PbFCl-type BaFCl, P = 0.5 GPa | r²SCAN | cell volume per atom: 23 Å^3/atom; vs measured: BaFCl (P4/nmm) at ambient pressure: volume = 23.25 Å³/atom (diffraction)
PbIn2O4 [Ama2, orthorhombic] | r²SCAN | cell volume per atom: 19 Å^3/atom
Ba2TiPbO6 [Amm2, orthorhombic], +1.5% isotropic strain within the (001) plane | LDA+U | cell volume per atom: 14 Å^3/atom
Pb2ZrTiO6 [P4mm, tetragonal], +1% isotropic strain within the (001) plane | PET-OMAD-S (machine-learned potential) | cell volume per atom: 13 Å^3/atom
Zr3TiGaAl3 [Pm, monoclinic] | r2SCAN+D3(BJ) | cell volume per atom: 18 Å^3/atom
vacancy-ordered double perovskite Cs2PbCl6, P = 1.5 GPa | LDA | cell volume per atom: 27 Å^3/atom; vs measured: Cs2PbCl6 (Fm-3m) at ambient pressure: volume = 31.57 Å³/atom (diffraction)
In5AlAs6 [P3m1, trigonal], -1.5% isotropic strain within the (0001) plane | LDA | cell volume per atom: 26 Å^3/atom
anti-CdCl2-type Cs2O | GGA-PBEsol | cell volume per atom: 34 Å^3/atom; vs measured: volume = 33.10 Å³/atom (diffraction)
CdAuSb [P4/nmm, tetragonal], P = 4 GPa | CHGNet 0.3.0 (machine-learned potential) | cell volume per atom: 25 Å^3/atom
Ti3Sn [Cmcm, orthorhombic] | GGA-PBE | cell volume per atom: 18 Å^3/atom
Hg6SSe4Te [P3m1, trigonal] | MACE-MPA-0 (machine-learned potential) | cell volume per atom: 31 Å^3/atom
Ti2NI [P-6m2, hexagonal] | PET-OMAD-S (machine-learned potential) | cell volume per atom: 15 Å^3/atom
Zn4Te2SSe [Amm2] | PBE+D3 | cell volume per atom: 25 Å^3/atom
NaFe2O3 [P-3m1, trigonal], +1.5% strain applied along the [1-100] axis | MACE-MPA-0 (machine-learned potential) (remark: not the ground state) | cell volume per atom: 11 Å^3/atom; vs measured: unstrained NaFe2O3 (P-3m1): volume = 10.42 Å³/atom (diffraction)
TlGaSeTe [Cm] | rev-vdW-DF2 | cell volume per atom: 28 Å^3/atom
Pt2SSe3 [P2_1/m, monoclinic], -1% strain applied along the [001] axis | GFN1-xTB (tight binding) (remark: doubtful: it relaxed to a cell whose proportions differ from the given one's by over 8%) | cell volume per atom: 19 Å^3/atom